{"compound": "LiScCo4Se8", "space_group": "F-43m", "method": "r²SCAN", "remark": "without LO-TO splitting", "highest optical phonon frequency at Γ [cm^-1]": 336}
{"compound": "ordered PbHf0.5Ti0.5O3", "space_group": "Pmm2", "system": "-0.8% biaxial strain in the (001) plane", "method": "r2SCANh", "remark": "doubtful: the step to a band edge, which was taken from another method's bands, may not hold here", "calculated band gap E_g [eV]": 3.5}
{"compound": "LaYGa2O6", "space_group": "P4/mmm", "method": "PBEsol", "remark": "doubtful: it includes the strain energy of another functional's geometry", "enthalpy of formation [eV atom⁻¹]": -2.8}
{"compound": "ThCoGa4", "space_group": "Cmcm", "system": "-3% uniaxial strain along [001]", "method": "r²SCAN", "energy relative to the unstrained structure [meV atom⁻¹]": 6.298, "applied uniaxial stress (σ > 0 for tension) [GPa]": -3.962}
{"compound": "VWGe2Si2", "space_group": "Amm2", "method": "LDA", "calculated band gap E_g [eV]": 0.0}
{"compound": "ZrSi5Ge6", "space_group": "C2", "method": "PBE", "volume per atom [A^3/atom]": 23}
{"compound": "cubic indium(III) phosphide", "space_group": "F-43m", "method": "GW (G0W0@PBE)", "calculated band gap E_g [eV]": 0.9, "experiment": "band gap = 1.34 eV (zinc blende, 300 K)"}
{"compound": "B1 lithium chloride", "system": "+1.6% uniaxial strain along [001]", "method": "PET-OMat-S (machine-learned potential)", "volume per atom [A^3/atom]": 17, "experiment": "unstrained LiCl (Fm-3m): volume = 17.00 Å³/atom (diffraction)"}